Computed values

Crystal & Symmetry & Functional & Atomic volume [Å³/atom] & experimental value \\
\hline
Mg1 Na6 Si8 & Pa$\bar{3}$ & r2SCAN meta-GGA & 25.9 & - \\
In2 Mo1 O5 & Cc & r²SCAN+U & 12.8 & - \\
Hf4 N1 Zr3 & P6$_3$22 & DFT (PBEsol) & 19.7 & - \\
Cr1 O7 V2 & C2/c & r2SCAN meta-GGA & 9.9 & - \\
Al1 Ga1 Hf2 Mn6 Nb2 & R3m & r2SCAN meta-GGA & 15.5 & - \\
Ge3SiTe5 & P21/c & r2SCAN meta-GGA & 32.4 & - \\
As1 Sb1 Se4 & P1 & r²SCAN+rVV10 & 27.4 & - \\
Mn1 O6 Ru1 Sr2 & P2/c & HSE06 hybrid DFT & 11.6 & - \\
K4 Li1 N3 Sn2 & P2$_1$ & r2SCAN meta-GGA & 27.2 & - \\
As2 Ge3 Se6 & R$\bar{3}$m & r²SCAN+D4 & 22.5 & - \\
Ag3 Nb1 S5 Zr1 & P3 & r²SCAN+rVV10 & 20.1 & - \\
Gd2 Nb1 O5 & P2$_1$/c & r2SCAN meta-GGA & 13.8 & - \\
Al3 Sb3 Si4 & Pca2$_1$ & r²SCAN+rVV10 & 25.4 & - \\
rock-salt potassium fluoride & - & r²SCAN0 & 18.6 & volume 19.11 Å³/atom (diffraction) \\
ZnAl6SiP8 & Imm2 & LAK & 20.5 & - \\
Ru3 Si1 & P2$_1$/m & r2SCAN meta-GGA & 13.0 & - \\
O6 Ta1 V2 & Pc & r²SCAN+U & 10.7 & - \\
Au2(O2)F6 & P-1 & r²SCAN+rVV10 & 14.2 & - \\
Be1 Fe14 Th3 & P$\bar{6}$2m & r2SCAN meta-GGA & 15.1 & - \\
TiP2S6 & Fdd2 & r²SCANh & 26.2 & volume 24.13 Å³/atom (diffraction) \\
Mn2 V5 Zn3 & Pmm2 & r2SCAN meta-GGA & 13.6 & - \\
Cr1 Mg1 N2 & R$\bar{3}$m & r2SCAN meta-GGA & 9.2 & - \\
Mo1 O6 Y1 Zn2 & R$\bar{3}$m & r2SCAN meta-GGA & 11.8 & - \\
O5 Ti1 V2 & Cmcm & r²SCAN+U & 11.4 & - \\